DFT results

Compound, Space group, System, Theory, Remark, Magnetic moment [μB per atom], measured
MnCo3PbGa3, #146, -1% biaxial strain in the (0001) plane, PBEsol, -, 0.63, -
WTiO4, #115, -, r2SCAN, -, 0.05, -
LaFe2TiO6, #156, on the lattice of LaLu2TiO6, r2SCAN+rVV10, -, 0.90, -
Sr2Mn14In3, R-3, -, PBE, -, 0.01, -
Li2MgMn3O8, #166, "-2.4% biaxial strain in the (0001) plane, other dimensions held", PBEsol, -, 0.64, "Li2MgMn3O8 (P4332): net moment = 0.643 μB/atom (roughly, at 1.8 K, by magnetisation measurements, on a polycrystal)"
MnCoGa2, #139, -, PBEsol, -, 0.00, "MnCoGa2 (Fm-3m): saturation moment per atom = 0.335 μB (5 K, magnetometry)"
MgCr4O8, #216, "+1% biaxial strain in the (001) plane, other dimensions held", PBE, -, 0.77, -
RuMn3S8, #148, -, PBE, -, 0.25, -
TaMnFe, #38, -3% uniaxial strain along [100], PBEsol, -, 0.05, -
TiCrO3, #161, -, SCAN, doubtful, 0.40, -
lanthanum titanium trioxide, #156, -, PBE, -, 0.20, "LaTiO3 (phase not stated): saturation moment per atom = 0.0014 μB (polycrystal, 4.2 K, weak ferromagnet, approximate value)"
TaNbCo4, F-43m, spins ferromagnetic, SCAN, -, 0.99, -
La2RuBiO6, #225, -, AM05, -, 0.09, -
B20 MnSi, P213, -, AM05, -, 0.48, "saturation moment per atom = 0.2 μB (B20, spontaneous moment per Mn; helimagnetic in zero field)"
Mn2NiAuSb2, R3m, -, revPBE, -, 1.50, -
LiAlFe4Se8, F-43m, on the lattice of LiAlCo4Se8, WC, -, 0.30, -
Fe2Sb3O7, #36, -, r2SCAN, -, 0.00, -
NaGdCl4, P-1, -, PBE+U, -, 1.17, -
Gd2Ru2In3, #62, -, PBE+U, -, 2.05, -
VFe3N, #123, -1% biaxial strain in the (110) plane, r2SCAN, doubtful, 1.16, -
Ca2RuO4, Cmce, +2% biaxial strain in the (001) plane, r2SCAN, -, 0.29, -
Na5MnO4, Pmn21, spins alternating (001) planes, PBE, -, 0.00, -
Y2NiTiO6, #123, -, PBE, not the ground state, 0.05, -
Ni7Ru, Fm-3m, -, revPBE, doubtful, 0.52, -